Computed values

Formula; Symmetry; System; Functional; Remark; Result; lab value
SmBiW2O9; Pnma, no. 62; -; rev-vdW-DF2; -; "lattice constant a 32.619 Å; lattice constant b 5.696 Å; lattice constant c 3.987 Å"; a = 32.38, b = 5.664, c = 3.996 Å (293 K, diffraction, on the paper's own axes)
MnGa4; Im-3m; -; B3LYP; -; magnetic moment 0.02 μB per atom; -
A15 Nb3Au; -; -; HSE06+D3; -; magnetic moment 0.32 μB per atom; -
ZnAl2O4 spinel; Fd-3m; on the r2SCAN structure; G₀W₀@HSE06; -; theoretical band gap 7.60 eV; -
L12 TaRh3; Pm-3m; -; r²SCAN0; -; volume 14.1 Å³ per atom; volume 14.38 Å³/atom (diffraction)
Cr2(SO4)3; R-3, no. 148; -; HSEsol; -; formation energy -1.79 eV per atom; formation enthalpy -695.7 kcal/mol (298 K)
tetragonal TiRh; -; -; r²SCAN+rVV10; -; formation energy -0.79 eV per atom; TiRh (phase not stated): formation enthalpy -143 kJ/mol, or -0.741 eV/atom (calorimetry at 1400 K, high-temperature mixing calorimetry)
Tl6SeI4; P4/mnc; -; BEEF-vdW; -; formation energy -0.66 eV per atom; formation enthalpy -609.7 kJ/mol (298 K, EMF)
YCd4O(BO3)3; Cm, no. 8; -; GGA-PBE; -; volume 12.3 Å³ per atom; volume 11.94 Å³/atom (293 K, diffraction)
perovskite YFeO3; -; -; r²SCAN; -; lattice constant b 7.599 Å; a = 5.591, b = 7.604, c = 5.282 Å (powder XRD, on the paper's own axes)
RuGa2; Fddd, no. 70; -; HSE06; -; "lattice constant a 4.724 Å; lattice constant c 8.670 Å"; a = 8.19, c = 8.712 Å (orthorhombic TiSi2 type, ceramic, powder XRD, on the paper's own axes)
cubic Cs2KMnF6; -; -; HSEsol; -; spin moment of Mn 3.27 μB; -
EuVO4; I4_1/amd, no. 141; -; vdW-DF-cx; -; formation energy -2.84 eV per atom; -
berndtite (SnS2); P-3m1, no. 164; -; rev-vdW-DF2; -; "lattice constant a 3.688 Å; lattice constant c 5.882 Å"; a = 3.64, c = 5.87 Å (trigonal)
chalcopyrite ZnSiAs2; I-42d, no. 122; structure from r2SCAN relaxation; r²SCAN with independent particles and G0W0's gap; at long wavelengths; "refractive index 3.17; birefringence 0.0193"; refractive index 3.19 (chalcopyrite, at 10600 nm)
K2SO4; Pnma, no. 62; -; r²SCANh; -; volume 15.3 Å³ per atom; volume 15.17 Å³/atom (15 K, diffraction)
NiTa2O6; P42/mnm; on the r2SCAN+U structure; CAM-B3LYP; -; theoretical band gap 7.57 eV; -
Ba3P3O10Cl; Pca2_1, no. 29; structure from r2SCAN relaxation; mTASK; -; theoretical least direct gap 8.93 eV; -
GdPt; Pnma, no. 62; -; revPBE; -; magnetic moment 3.58 μB per atom; saturation moment per atom 3.35 μB (polycrystal, 4.2 K, spontaneous magnetization)
spinel CoCr2O4; Fd-3m; -; r²SCAN; -; theoretical band gap 1.67 eV; band gap 2.5 eV (single crystal, 10 K, optical conductivity onset from reflectivity)
KAg2PS4; I-42m, no. 121; structure from r2SCAN relaxation; G₀W₀@HSE06; -; theoretical least direct gap 3.49 eV; -
B2 YIr; Pm-3m, no. 221; -; SCAN; -; spin moment of Ir 0.08 μB; -
AuCu3-type UAl3; -; -; r²SCAN+rVV10; -; volume 19.6 Å³ per atom; volume 19.23 Å³/atom (diffraction)
2H-MoSe2; -; -; HSEsol; -; static dielectric constant 12.3; static permittivity 20 (in the basal plane)